First-principles data

formula  space group  system  method  remark  result  observed
monoclinic MgPt$_2$Al  P2$_1$  -  PET-OMat-S (machine-learned potential)  -  bulk modulus K 144 GPa  -
orthorhombic Mo$_3$CoB$_3$  Cmcm  -  PBEsol  -  E$_{form}$ -0.57 eV/atom  -
wurtzite BN (10$\bar{1}$0)  -  13.2 Å film  PBE  doubtful: it includes the strain energy of another functional's geometry  surface energy 2.03 J/m^2  -
B2 TiRu  -  -  PET-OMAD-S (machine-learned potential)  -  atomic volume 14.1 Å³/atom  volume = 14.42 Å³/atom (diffraction)
CdCuF4  I4/mcm  -  HSE06  -  calculated E$_{gap}$ 5.00 eV  -
Cd2Zn4S3Te2Se  Cm  -  MACE-MPA-0 (machine-learned potential)  -  atomic volume 25.8 Å³/atom  -
Mg2CdZn3O6  R3  -  PBE  -  calculated E$_{gap}$ 1.31 eV  -
CsKF2  P4/mmm  neutral K vacancy, 32-atom cell  PBEsol  -  mean outward displacement of first-shell atoms from the defect site 0.314 Å; max. displacement of host atoms 0.331 Å  -